DFT results

When monoclinic SrZr₄N₆ [P2/m] is calculated with r2SCANh, the calculated least direct gap is 2.43 eV, the calculated band gap with spin-orbit coupling is 2.22 eV, the density is 5.51 g/cm³ and the energy above competing phases is 21 meV/atom. When cubic Tb₃BiO₆ [Ia3̄] is calculated with HSE (remark: 4f levels left out), the calculated least direct gap is 3.51 eV and the calculated band gap with spin-orbit coupling is 3.29 eV. When Cu2Zn3SiS6 [Cm] is calculated with HSE, the calculated least direct gap is 2.63 eV and the density is 3.97 g/cm³. We ran HSE on monoclinic Ni₅O₆ [C2/m] and found that its calculated least direct gap is 2.20 eV, its density is 6.15 g/cm³ and its energy above competing phases is 76 meV/atom. When GeSi2O6 [C2/c] is calculated with HSE, the calculated least direct gap is 6.82 eV and the calculated band gap with spin-orbit coupling is 6.63 eV. When monoclinic SrCa(O₂)(OH)₂ [C2/m] is calculated with HSE, the calculated least direct gap is 4.77 eV and the calculated band gap with spin-orbit coupling is 4.48 eV. We ran HSE on rhombohedral AgNiVO₄ [R3̄] and found that its calculated least direct gap is 3.67 eV and its calculated band gap with spin-orbit coupling is 3.65 eV. We ran HSEsol on monoclinic Cu₂SiSe₃ [Cc] and found that its calculated least direct gap is 1.52 eV, its calculated band gap with spin-orbit coupling is 1.48 eV, its density is 5.35 g/cm³ and its energy above competing phases is -21 meV/atom. In experiments on it, the density is 5.237 g/cm³ (β, monoclinic, X-ray density). When rhombohedral TlBa₂F₇ [R3̄] is calculated with HSE, the calculated least direct gap is 4.80 eV. We ran r2SCAN+rVV10 on Ga3Al2O6(AsO4) [Pmn21] and found that its calculated least direct gap is 3.81 eV. We ran HSE on rhombohedral NaVN₂ [R3] and found that its calculated least direct gap is 2.21 eV. We ran r2SCAN+rVV10 on IrOsSbTeS2 [Pca21] (no spin) and found that its calculated least direct gap is 0.70 eV. We ran HSE on B2S2O9 [C2] and found that its calculated least direct gap is 9.37 eV. When monoclinic GdCu₈Cd₃InGe₃Te₄Se₁₂ [Pm] is calculated with HSE, the calculated least direct gap is 0.97 eV. When CaMg3O4 [P63/mmc] is calculated with HSE, the calculated least direct gap is 5.84 eV. When orthorhombic SrGa₂SeS₃ [Fddd] is calculated with HSE, the calculated least direct gap is 3.65 eV and the calculated band gap with spin-orbit coupling is 3.59 eV. We ran r²SCAN on hexagonal LiNd₃SiS₇ [P6₃] (remark: 4f levels left out) and found that its calculated least direct gap is 2.33 eV. We ran HSE on monoclinic Be₂GaSi₂N₅ [P2₁] and found that its calculated least direct gap is 6.25 eV. We ran HSE on monoclinic PdAl₄F₁₅ [C2/c] and found that its calculated least direct gap is 2.65 eV. We ran HSE on Cd3ZnO4 [Pmn21] and found that its calculated least direct gap is 1.31 eV. In experiments on Cd3ZnO4 (alloy, Fm-3m), the optical gap is 2.8 eV. We ran HSE on triclinic NaSr₃SiS₃ [P1̄] and found that its calculated least direct gap is 2.05 eV. We ran HSE on Ca2AlTaO6 [P21/c] and found that its calculated least direct gap is 5.96 eV. We ran HSE on HgGa2Se2S2 [P-4m2] and found that its calculated least direct gap is 1.34 eV and its calculated band gap with spin-orbit coupling is 1.24 eV. When rhombohedral Ba₆Ti₃Te₂O₁₈ [R3̄m] is calculated with HSE, the calculated least direct gap is 3.38 eV.